First-principles data

compound	symmetry	system	experiment	theory	remark	highest phonon wavenumber at q = 0 (without LO–TO splitting) [cm-1]
SnMoS4	P-6m2	+1.5% uniaxial strain along [0001]	-	PET-OMat-S+D3(BJ) (machine-learned potential)	without LO-TO splitting	413
γ-CuBr	F-43m	-0.8% uniaxial strain along [110]	unstrained CuBr (F-43m): highest zone-centre phonon = 138 cm⁻¹ (single crystal, 80 K, Raman)	BLYP	without LO-TO splitting	107
In4Ga3Sb7	R3m	R3m order with 29% unlike pairs	-	PET-OMAD-S (machine-learned potential)	without LO-TO splitting	207
orthorhombic Ga₄PAs₃	Amm2	lattice fixed to that of In₄PAs₃	-	GFN1-xTB (tight binding)	without LO-TO splitting	225
tetragonal YSc₄N₅	I4/m	biaxial ε_∥ = +2%, (110) plane	-	PET-MAD-S 1.6 (machine-learned potential)	without LO-TO splitting	563
fluorite-type CoSi2	Fm-3m	+1.6% biaxial strain in the (001) plane, other dimensions held	-	r2SCAN	without LO-TO splitting	329
α-LiAlO₂	-	biaxial ε_∥ = +1.2%, (0001) plane	-	PBE	without LO-TO splitting	690
GaAs	-	lattice fixed to that of GaP	unstrained GaAs (F-43m): highest zone-centre phonon = 269 cm⁻¹ (far-infrared ellipsometry)	PBE	without LO-TO splitting	294
tetragonal Ag₄SrSe₂I₂	P4/mmm	-	-	PBEsol	without LO-TO splitting	198
GeF₄	-	2D sheet	-	r2SCAN+SOC	without LO-TO splitting	849
cubic Cd₃Zn	Pm3̄m	-	-	AM05	without LO-TO splitting	143
RuSi2	Fm-3m	-	-	optB88-vdW	without LO-TO splitting	240